[PBEsol] Mo4S3Se2Te3 in Pm, neutral Mo vacancy (next to 4 S and 2 Te), 24-atom cell, from the pure elements (remark: doubtful: it includes the strain energy of another functional's geometry): formation energy E_f = 4.75 eV
[r2SCAN] tetragonal Al₅In in P4/mmm, neutral V_Al (site 3 of 3), simulation box of 54 atoms (remark: doubtful): mean density of states in a window of roughly ±0.4 eV centred on EF = 0.354 states/eV per atom
[HSE06] (001)-oriented tetragonal TaLaO₄ surface in I4₁/a, slab thickness = 11.5 Å: surface energy σ = 0.73 J/m²
[HSE06] tetragonal Ti₂Zr₃Mg in P4/mmm, neutral Zr_Mg, vs. pure elements, 24 atoms/cell (remark: doubtful: it includes the strain energy of another functional's geometry): formation energy E_f = 1.01 eV
[r2SCAN] orthorhombic Sc₃YGe₈ in C222: formation energy per atom = -0.40 eV per atom
[HSE06] monoclinic Zn₂Hg₃Te₅ in Cm, Cl_Te (site 4 of 5), substituted fraction x = 1/15: calculated width of the largest electronic gap close to EF = 0.292 eV, calculated highest occupied to lowest unoccupied eigenvalue gap = 0.000 eV
[HSE06] (100)-oriented tetragonal PdSrP surface in I4₁md, slab thickness = 6.3 Å: calculated bandgap = 0.00 eV
[r2SCAN] (010)-oriented monoclinic Ge₃SSeTe surface in Cm, slab thickness = 9.9 Å: ionization potential = 4.83 eV
[PET-OMAD-S (machine-learned potential)] orthorhombic Ga₂Ti₃Hf in Pmc2₁: isotropic shear modulus μ (Hill approximation) = 39.01 GPa, VRH-averaged elastic modulus E = 105.1 GPa, Hill-averaged Poisson ratio = 0.347, vL (polycrystal) = 4.704 km s⁻¹, S-wave velocity of the polycrystalline material = 2.278 km s⁻¹, Debye temperature from elastic constants = 296.5 K
[r²SCAN+rVV10] rhombohedral SnPb₃S₄ in R3̄m, neutral Snᵢ, vs. pure elements, 32 atoms/cell (remark: doubtful: it includes the strain energy of another functional's geometry): formation energy E_f = 2.73 eV
[PBEsol] ZnCdHg2Te4 in P-42m: ΔH_mix relative to ZnHg₃Te₄ (P4̄3m) and ZnCd₃Te₄ (P4̄3m) = 1.806 meV atom⁻¹
[SevenNet-0 (machine-learned potential)] monoclinic VTi₃Si₈ in C2, Bi_Si (site 5 of 6), substituted fraction x = 1/24: ΔE_sub = 2.59 eV
[LDA] trigonal Al₂GaPAs₂ in P3m1, Cd_Ga (next to 1 As and 3 P), substituted fraction x = 1/8: calculated width of the largest electronic gap close to EF = 1.106 eV, calculated highest occupied to lowest unoccupied eigenvalue gap = 0.000 eV
[PET-OMat-S (machine-learned potential)] orthorhombic Pt₄Ni₂Fe₃ in Imm2: formation energy per atom = -0.18 eV per atom
[HSE06] trigonal MnBa₃Sb₂O₉ in P3̄m1: maximum local spin moment = 4.530 μB; vs experimental value: MnBa3Sb2O9 (C2/c): ordered moment 4.08 μB (for Mn, 2.3 K, powder neutron diffraction)
[HSE06] orthorhombic Pd₂Ta in Immm, As_Pd, substituted fraction x = 1/18: mean density of states in a window of roughly ±0.4 eV centred on EF = 0.401 states/eV per atom
[HSE06] (001)-oriented monoclinic V₂NiS₄ surface in C2/m, slab thickness = 5.2 Å: workfunction = 5.42 eV
[PET-MAD-S 1.6 (machine-learned potential)] Ca4Nb4Sn3Ge in Amm2: bulk modulus B0 = 66 GPa
[PBEsol+DMFT] (101)-oriented tetragonal Co₃Si surface in I4/mcm, slab thickness = 8.0 Å: max. long-lived d moment (PM state) = 1.207 μB, maximum instantaneous local moment of a d shell = 1.710 μB, m*/m_band = 2.290
[r2SCAN] MgIrGe in P4/nmm, (100) surface, 8.2 Å film: mean density of states in a window of roughly ±0.2 eV centred on EF = 0.387 states/eV per atom
[PBEsol] FrRb2TaTe4 in I-42m, neutral Ta vacancy, 32-atom cell, from the pure elements: formation energy E_f = 3.95 eV
[r2SCAN] Pb5STe4 in C2/m, (010) surface, 9.0 Å film: ionization potential = 4.79 eV
[PBEsol] Y2NiAs2 in P63/mmc, (11-20) surface, 4.0 Å film: electron affinity = 3.69 eV
[SOGGA] monoclinic Al₄Pt₁₁Sn in Pm, short dopant–dopant distance (remark: doubtful: it includes the strain energy of another functional's geometry): energy change ΔE on forming the pair from isolated defects = 0.789 eV
[PBEsol] orthorhombic SnSc₅ZrMg in Amm2: volume = 22.3 A^3/atom
[r2SCAN] (010)-oriented monoclinic Ca₂N₂S surface in C2/c, slab thickness = 7.7 Å: workfunction = 2.89 eV
[HSE06] (101̄0)-oriented rhombohedral Au₆SrSi surface in R3̄m, slab thickness = 5.8 Å (remark: doubtful): mean density of states in a window of roughly ±0.2 eV centred on EF = 0.301 states/eV per atom
[PET-OMat-S (machine-learned potential)] hcp Ag, Nb_Ag, substituted fraction x = 1/36: ΔE_sub = 1.69 eV
[BEEF-vdW] (101̄1)-oriented rhombohedral NiFe₄ surface in R3̄m, slab thickness = 8.4 Å: calculated bandgap = 0.00 eV
[LDA] YbAl2Ge2, (0001) film, about 14 Å thick, with In for the outermost Al: workfunction = 4.13 eV
[PBEsol] (112̄0)-oriented trigonal Al₂Au₂MgBa surface in P3̄m1, slab thickness = 9.0 Å: surface energy σ = 0.91 J/m²
[HSE12] (100)-oriented tetragonal HgLi₂SiSe₄ surface in I4̄2m, slab thickness = 5.7 Å: ionization potential = 6.10 eV